Calculated properties

tetragonal manganese gallium selenide (space group No. 121); PBE; computed largest spacing between adjacent energy levels near the Fermi level 0.584 eV; computed electronic gap between occupied and empty levels 0.584 eV; vs measured: MnGa2Se4 (defective chalcopyrite, I-4): band gap = 2.67 eV (single crystal, 0 K, temperature-dependent optical absorption)
orthorhombic Hf5ScFeSb2 (space group No. 38); PBE; near-Fermi-level density of states (DOS, window half-width ≈ 0.4 eV) 0.808 states/eV per atom; Sc6FeSb2–Hf6FeSb2 mixing energy (P-62m endmembers as reference) 32.77 meV atom⁻¹
trigonal ordered SnTe0.25S0.75Se (space group No. 156), 2D sheet, number of layers: 1; r²SCAN+D3(BJ); average nearest-neighbour interatomic distance 2.656 Å; z_max − z_min of the atomic positions 3.450 Å; cell length a 7.589 Å
orthorhombic PbSn3O4 (space group No. 25), 2D sheet, 2-layer stack; HSE06@PBE; computed minimum direct band gap 2.547 eV
D03 Fe3Ga(110) slab, 8.0 Å slab; PBEsol; total magnetic moment per atom 1.65 μB/atom
orthorhombic ordered In0.5Ga0.5P (space group No. 31), point defect Pb_Ga, 1-in-8 doping, with -2.25% equibiaxial strain parallel to (001); PBE+D3(BJ) (remark: doubtful: it includes the strain energy of another functional's geometry); substitution energy 2.28 eV
cubic ordered AlAs0.25P0.75 (space group No. 215); PBEsol; harmonic average of the effective mass of holes over crystal directions 0.325 m0; shear modulus (VRH average) 44.12 GPa; polycrystalline Young's modulus (Hill) 112.5 GPa; frequency of the highest optical mode at Γ in the computed cell 423.2 1/cm; AlP–AlAs mixing energy (F-43m endmembers as reference) 5.259 meV atom⁻¹; VRH Poisson's ratio 0.275
monoclinic LiAg3Cl4 (space group No. 12); PBE; volume 21.0 A^3/atom
rhombohedral InBAs2(11-20) slab (space group No. 160), 5.7 Å slab; revPBE+D3(BJ); electron affinity 3.76 eV
tetragonal ordered Hf0.2Ti0.8N (space group No. 87); PBE (remark: without LO-TO splitting); highest optical phonon frequency at Γ 602 1/cm
Mo4GaS8 (space group F-43m); HSE03; total magnetic moment per atom 0.08 μB/atom
InGa3O6 (space group R3); PBE (remark: doubtful: it includes the strain energy of another functional's geometry); heat of formation -1.70 eV atom⁻¹